Simulation summary

| Crystal | Symmetry | System | experimental value | Functional | Result |
|---|---|---|---|---|---|
| TiNb2TaO8 | Pm | - | - | DFT-r2SCAN | lattice constant a 4.828 Å; lattice constant b 2.956 Å; lattice constant c 9.689 Å; density 6.516 g/cm³; mean distance to the nearest neighbour 1.969 Å; β of the conventional cell 90.80 ° |
| alpha-MnSO4 | - | - | a = 5.267, b = 8.046, c = 6.848 Å (diffraction, on the paper's own axes) | PBE+U | lattice constant a 5.317 Å; lattice constant b 8.216 Å; lattice constant c 6.956 Å |
| ZrS2 | Fm-3m | - | ZrS2 (C6 (CdI2 type), P-3m1): density 3.87 g/cm³ (298 K) | PBE+D3(BJ) | lattice constant a 6.198 Å; density 4.334 g/cm³; mean distance to the nearest neighbour 2.684 Å; shortest distance from Zr to another atom 2.684 Å |
| AuBiH4 | Cmmm | at 4.5 GPa | - | PBE+D3(BJ) | lattice constant a 6.262 Å; lattice constant b 6.716 Å; density 9.857 g/cm³; shortest distance from Bi to its first shell of neighbours 2.121 Å; longest distance from Bi to its first shell of neighbours 2.121 Å; change in volume -8.968 % |
| Te2V2O9 | Fdd2 | - | a = 6.794, b = 28.01, c = 7.218 Å (diffraction, on the paper's own axes) | DFT-PBE | lattice constant a 6.982 Å; lattice constant b 29.04 Å; lattice constant c 7.221 Å; density 4.547 g/cm³; mean distance to the nearest neighbour 1.791 Å; shortest distance from V to its first shell of neighbours 1.622 Å |
| Rb2MnV2O7 | P-421m | - | - | PBE+U | lattice constant a 8.827 Å; lattice constant c 5.959 Å |
| PtCdC2 | P4/nmm | at 15 GPa | - | DFT-PBE | lattice constant a 3.790 Å; density 10.99 g/cm³; mean distance to the nearest neighbour 1.752 Å; change in volume -9.613 % |
| monoclinic ZrO2 | P21/c | -1.5% biaxial strain in the (001) plane | ZrO2 (P21/c): a = 5.147, b = 5.205, c = 5.319 Å (powder XRD, on the paper's own axes); unstrained ZrO2 (baddeleyite, P21/c): density 5.69 g/cm³ (specific gravity of pigment) | DFT-PBE | lattice constant a 5.114 Å; lattice constant b 5.166 Å; lattice constant c 5.449 Å; density 5.758 g/cm³; mean distance to the nearest neighbour 2.073 Å; shortest distance from Zr to its first shell of neighbours 2.034 Å |
| KLaCrO4 | Cmmm | spins ferromagnetic | - | DFT-PBE | lattice constant a 5.469 Å; lattice constant b 12.58 Å; lattice constant c 5.472 Å; density 5.189 g/cm³; mean distance to the nearest neighbour 2.099 Å |
| Nb4VC2N3 | P-6m2 | - | - | DFT-PBEsol | lattice constant a 2.937 Å; lattice constant c 14.00 Å; density 7.754 g/cm³; mean distance to the nearest neighbour 2.180 Å |
| TiMoRu2 | P4/mmm | +3% uniaxial strain along [001] | - | DFT-PBE | lattice constant a 2.958 Å; lattice constant c 6.783 Å; density 9.680 g/cm³; mean distance to the nearest neighbour 2.659 Å; shortest distance from Mo to its first shell of neighbours 2.765 Å; longest distance from Mo to its first shell of neighbours 3.392 Å |
| Sn3GeO4 | Cm | at 6 GPa | - | rev-vdW-DF2 | lattice constant a 4.742 Å; lattice constant b 4.585 Å; lattice constant c 11.02 Å; density 6.832 g/cm³; mean distance to the nearest neighbour 2.068 Å; shortest distance from Ge to its first shell of neighbours 1.927 Å |
| V3B4 | Immm | -1.6% biaxial strain in the (001) plane | V3B4 (Immm): a = 2.986, b = 3.03, c = 13.18 Å (diffraction, on the paper's own axes); unstrained V3B4 (orthorhombic, Immm): density 5.43 g/cm³ (theoretical density) | DFT-PBEsol | lattice constant a 2.918 Å; lattice constant b 2.967 Å; lattice constant c 13.23 Å; density 5.687 g/cm³; mean distance to the nearest neighbour 1.938 Å; shortest distance from B to its first shell of neighbours 1.730 Å |
| Sc2CaHfO6 | R-3 | at 3 GPa | - | DFT-r2SCAN | lattice constant a 5.518 Å; lattice constant c 14.81 Å; density 5.159 g/cm³; mean distance to the nearest neighbour 2.059 Å |
| Fe3CoNi2 | C2/m | +2% biaxial strain in the (001) plane | - | DFT-PBE | lattice constant a 8.020 Å; lattice constant b 3.674 Å; lattice constant c 9.931 Å; density 8.274 g/cm³; mean distance to the nearest neighbour 2.477 Å; shortest distance from Ni to its first shell of neighbours 2.480 Å |
| GdCo4B4 | P42/nmc | - | a = 5.043, c = 7.049 Å (298 K) | DFT-PBE | lattice constant a 5.017 Å; lattice constant c 7.005 Å; density 8.217 g/cm³; mean distance to the nearest neighbour 2.007 Å; shortest distance from Co to its first shell of neighbours 2.053 Å; longest distance from Co to its first shell of neighbours 2.109 Å |
| HfW3Mo2N6 | P-3m1 | -2% biaxial strain in the (0001) plane | - | DFT-PBEsol | lattice constant a 2.798 Å; lattice constant c 17.43 Å; density 14.14 g/cm³; mean distance to the nearest neighbour 2.160 Å; shortest distance from Hf to its first shell of neighbours 2.247 Å; longest distance from Hf to its first shell of neighbours 2.247 Å |
| Pr3Co4Si4 | Immm | - | - | DFT-PBE | lattice constant a 4.173 Å; lattice constant b 6.649 Å; lattice constant c 13.69 Å |
| SnSi3O8 | C2 | +0.5% uniaxial strain along [001] | - | DFT (LDA) | lattice constant a 7.007 Å; lattice constant b 6.949 Å; lattice constant c 7.112 Å; density 3.174 g/cm³; mean distance to the nearest neighbour 1.645 Å; shortest distance from Si to its first shell of neighbours 1.612 Å |
| NiCo2SiGe | P-6m2 | -1.5% biaxial strain in the (0001) plane | - | DFT-PBE | lattice constant a 3.733 Å; lattice constant c 5.032 Å; density 7.583 g/cm³; mean distance to the nearest neighbour 2.351 Å; shortest distance from Ge to its first shell of neighbours 2.486 Å; longest distance from Ge to its first shell of neighbours 2.516 Å |
| ScSnSe2I | I-4m2 | - | - | DFT-PBE | lattice constant a 4.491 Å; lattice constant c 16.95 Å; density 4.358 g/cm³; mean distance to the nearest neighbour 2.781 Å; shortest distance from Sc to its first shell of neighbours 2.605 Å; longest distance from Sc to its first shell of neighbours 2.605 Å |
| Mo3Co2C | P4132 | - | - | DFT-PBE | lattice constant a 6.687 Å |
| HfSeTe | P2/m | +2.4% uniaxial strain along [100] | - | PBE+D3(BJ) | lattice constant a 6.590 Å; lattice constant b 3.784 Å; lattice constant c 6.539 Å; density 7.848 g/cm³; mean distance to the nearest neighbour 2.736 Å; shortest distance from Te to its first shell of neighbours 2.870 Å |
| MgSnN2 | P3m1 | +0.8% biaxial strain in the (11-20) plane | - | DFT-PBE | lattice constant a 3.469 Å; lattice constant c 5.641 Å; density 4.865 g/cm³; mean distance to the nearest neighbour 2.070 Å; shortest distance from N to its first shell of neighbours 2.015 Å; longest distance from N to its first shell of neighbours 2.180 Å |
| TiCoSi | P-62m | - | - | DFT-PBEsol | lattice constant a 5.966 Å; lattice constant c 3.685 Å; density 5.917 g/cm³; mean distance to the nearest neighbour 2.394 Å; shortest distance from Si to its first shell of neighbours 2.309 Å; longest distance from Si to its first shell of neighbours 2.591 Å |
| VNbO4 | Cmmm | - | - | DFT-PBEsol | lattice constant a 6.568 Å; lattice constant b 6.661 Å; lattice constant c 2.954 Å; density 5.341 g/cm³; mean distance to the nearest neighbour 1.972 Å; shortest distance from O to its first shell of neighbours 1.962 Å |
| PtPdAu2 | P2/m | +0.5% uniaxial strain along [001] | - | DFT-PBE | lattice constant a 4.958 Å; lattice constant b 2.860 Å; lattice constant c 4.989 Å; density 17.35 g/cm³; mean distance to the nearest neighbour 2.859 Å; shortest distance from Pt to its first shell of neighbours 2.859 Å |
| ZrRuSi | P-62m | at 3 GPa | ZrRuSi (Fe2P type, P-62m) at ambient pressure: a = 6.684, c = 3.672 Å (298 K) | DFT-PBEsol | lattice constant a 6.614 Å; lattice constant c 3.645 Å; density 7.948 g/cm³; mean distance to the nearest neighbour 2.549 Å; shortest distance from Zr to its first shell of neighbours 2.699 Å; longest distance from Zr to its first shell of neighbours 3.004 Å |
| MgMnSeTe | Pm | +2% uniaxial strain along [001] | - | DFT-PBEsol | lattice constant a 6.842 Å; lattice constant b 3.932 Å; lattice constant c 7.011 Å; density 5.356 g/cm³; mean distance to the nearest neighbour 2.738 Å; shortest distance from Te to its first shell of neighbours 2.809 Å |
| InGa7Te3Se5 | P3m1 | - | - | PBE+D3(BJ) | lattice constant a 3.924 Å; lattice constant c 32.63 Å; density 5.268 g/cm³; mean distance to the nearest neighbour 2.531 Å; shortest distance from In to its first shell of neighbours 2.619 Å; longest distance from In to its first shell of neighbours 2.635 Å |
| α-CsPbCl3 | - | - | a = 5.605 Å (cubic), density 4.168 g/cm³ (cubic perovskite, 323 K, X-ray) | DFT-PBEsol | lattice constant a 5.613 Å; density 4.192 g/cm³; mean distance to the nearest neighbour 3.039 Å; shortest distance from Cl to its first shell of neighbours 2.807 Å; longest distance from Cl to its first shell of neighbours 2.807 Å |
| Er3Mn4Si4 | Immm | - | - | DFT-PBE | lattice constant a 4.021 Å; lattice constant b 6.804 Å; lattice constant c 13.36 Å |